crystal  space group  system  functional  average volume per atom [Å³ per atom]  experiment
RaBa  P-6m2, hexagonal  -  r2SCAN  70  -
CaGa2Cl6  R-3, rhombohedral  -  r²SCAN+rVV10  29  -
ordered Ba0.5Ca0.5O  R-3m, rhombohedral  -  r²SCAN+rVV10  17  -
Mg3Hg2In  Pmma, orthorhombic  -  r2SCAN  21  -
CaPd6Pb  Fm-3m, cubic  -  PBEsol  16  -
CuSeS  Pca21  -  r2SCAN  18  -
LiHCl2  Pnnm, orthorhombic  -  r2SCAN  17  -
AgFeSe2  Pmc21, orthorhombic  -  r2SCAN  24  -
Cs3TlCl4  Pm-3m, cubic  -  r2SCAN  41  -
ScAgHg2  Fm-3m, cubic  -  PBEsol  19  -
Si2N2Te  Cmc21  -  r2SCAN  16  -
BaSnH  Cmcm  -  r2SCAN  27  -
rock-salt CsH  Fm-3m  -  r²SCAN+rVV10  31  volume = 32.40 Å³/atom (diffraction)
ordered MnAs0.25P0.75  Pm, monoclinic  -  r2SCAN  14  -
ScTiN2  I41/amd, tetragonal  -  HSE06  10  -
lakargiite (CaZrO3)  -  -  PBEsol  13  volume = 12.87 Å³/atom (diffraction)
NaZrSe2  R-3m, rhombohedral  -  r2SCAN  23  -
PdTa2Se6  C2/m, monoclinic  -  PBEsol  22  -
cation-ordered rock-salt Li3NbO4  -  -  r2SCAN  9  volume = 9.30 Å³/atom (295 K, diffraction)
CuHS  Pmn21, orthorhombic  -  r²SCAN+D4  14  -
SrSb2SeF  Cmcm, orthorhombic  -  rev-vdW-DF2  26  -
Ir2BeGa  Fm-3m, cubic  -  r2SCAN  12  -
ScTaN2  R3m, rhombohedral  -  r2SCAN  11  -
Ti3Pd8In5  Pm-3m, cubic  -  r2SCAN  17  -
Y2IrPtP2  P-6m2, hexagonal  spin polarization neglected  r2SCAN  19  -
TiVB4  P6/mmm  -  r2SCAN  8  -
LuTeCl  P21/m, monoclinic  -  PBE  37  -
Li2SrGeO4  I-42m  -  HSE06  12  -
Li4(BH4)I3  P63mc  -  r2SCAN  21  -
Ga4P3HS  Pmn21  -  r²SCAN+D4  20  -
Fe2BeSi  Fm-3m, cubic  -  PBE  10  -
NdB4  P4/mbm, tetragonal  -  r²SCAN+rVV10  11  volume = 10.56 Å³/atom (diffraction)